Q: What does PBE give for La2FeTiO6 (Fm-3m)?
A: The calculated band gap is 0.00 eV.

In the lab, MgGeN2 (Pna21) shows a band gap of 4.28 eV (film, optical transmittance).
Q: What does HSE06 give for MgGeN2 (R3m)?
A: The calculated band gap is 1.44 eV.

Task: estimate the HSE06 result for In7PAs6 (R3).
Answer: calculated band gap 0.59 eV

Task: estimate the HSE06@PBE result for SnHfSrBaO6 (P4/n).
Answer: calculated band gap 5.90 eV

Q: What does r²SCAN+rVV10 give for Mg3H4O5 (P-3m1)?
A: The calculated band gap is 4.84 eV.

As measured, unstrained Ga5P4As (alloy, F-43m) has a band gap of 2.2 eV (300 K).
Q: What does SCAN give for Ga5P4As (Imm2) (with the lattice vectors of Al5P4As)?
A: The calculated band gap is 1.54 eV.

When unstrained GeO2 (rutile, P42/mnm) is measured, the band gap is 4.68 eV (10 K, optical absorption).
Q: What does HSE06@PBE give for argutite (germanium(IV) oxide) (biaxial ε_∥ = -1%, (100) plane)?
A: The calculated band gap is 3.16 eV.

Q: What does HSE06@PBE give for Cd3Na2Te4 (P-43m)?
A: The calculated band gap is 1.66 eV.

Task: estimate the HSE06 result for a sheet of ScSbSeTe2.
Answer: calculated band gap 1.28 eV

Task: estimate the PBE0@PBE result for CaB2SnO6 (R-3) (at 3 GPa).
Answer: calculated band gap 6.77 eV

Task: estimate the PBE0@PBE result for Na4TeO5 (P-1) (biaxial ε_∥ = -3.6%, (100) plane).
Answer: calculated band gap 4.55 eV

Task: estimate the HSE06@PBE result for Sr2SeSO2 (Cc) (+2% biaxial strain in the (001) plane).
Answer: calculated band gap 2.48 eV

Task: estimate the PBEsol result for Pd4YSrC4 (F222).
Answer: calculated band gap 0.00 eV

Q: What does PBE give for Zr4SSe5Te2 (Pm)?
A: The calculated band gap is 0.00 eV.

Q: What does LDA give for NiTi2 (I4/mcm)?
A: The calculated band gap is 0.00 eV.

Task: estimate the HSE06@PBE result for Rb2Mg2SbBi (P4mm) (with the lattice vectors of K2Mg2SbBi).
Answer: calculated band gap 1.48 eV